Computed values

HSEsol gives a sheet of HfS2 (-1% uniaxial strain along a shortest lattice vector) a computed smallest direct gap of 2.831 eV.

RPBE predicts that MgAgAs-type LuNiSb has a computed smallest direct gap of 1.264 eV.

WC predicts that zirconium orthosilicate (P-6m2, No. 187) has a computed smallest direct gap of 5.104 eV.

revPBE+D3(BJ) predicts that Rb5NaSe3 (P-62m, No. 189) has a computed smallest direct gap of 1.283 eV.

GW (G0W0@PBEsol) gives rutile titania (P4_2/mnm, No. 136) (biaxial ε∥ = +0.5%, (001) plane) a computed smallest direct gap of 3.269 eV. Experiment gives unstrained TiO2 (rutile, P42/mnm) a smallest direct gap of 3.2 eV.

GW (G0W0@PBE) gives ordered Ti0.5Hf0.5O2 (Pnc2, No. 30) a computed smallest direct gap of 4.970 eV.

HSE06 gives ordered Ge0.375Si0.625 (P3m1, No. 156) ((0001)-plane biaxial strain: -3%, cell clamped out of plane) a computed smallest direct gap of 1.475 eV.

HSE06 gives Hg2Cd4Se3Te3 (P3m1) (on the lattice of Hg2Zn4Se3Te3) a computed smallest direct gap of 0.253 eV.

PBE0 predicts that KNaCl2 (P-3m1) (+0.75% biaxial strain in the (0001) plane) has a computed smallest direct gap of 6.979 eV.

GW (G0W0@PBE) gives cubic perovskite lead metastannate (Pm-3m, No. 221) a computed smallest direct gap of 3.923 eV. Experiment gives PbSnO3 (Fd-3m) a band gap of 2.8 eV (powder, UV-vis diffuse reflectance).

HSE06@PBE predicts that cubic double perovskite BYNO (uniaxially strained by +1.5% along [111]) has a computed smallest direct gap of 4.768 eV. As measured, unstrained Ba2YNbO6 (Fm-3m) has a band gap of 3.8 eV (powder, diffuse reflectance).

PBE0@PBE gives ordered Sn0.5Ge0.5O2 (Pnc2, No. 30) a computed smallest direct gap of 3.431 eV.